First-principles data

formula	symmetry	system	measured	functional	result
tetragonal Ti$_{2}$Nb$_{3}$N$_{5}$	No. 139	(110) surface plane, 6.5-Å-thick slab	-	BEEF-vdW	work function 3.33 eV
tetragonal Ba$_{3}$CaMg$_{4}$	No. 123	In substituting for Mg (9-fold site), 1/16 substitution	-	DFT-r2SCAN	density of states within about 0.4 eV of the Fermi level 0.871 states/eV per atom
3R-ScCuO$_{2}$	-	(11$\bar{2}$0) surface plane, 9.6-Å-thick slab	bulk ScCuO2 (3-layer polytype, R-3m): optical gap 3.88 eV (powder, UV-vis absorption spectra)	HISS	calculated smallest direct gap 4.205 eV
monoclinic HfPtSi	No. 11	(010) surface plane, 5.8-Å-thick slab	-	DFT-r2SCAN	surface energy 2.37 J/m2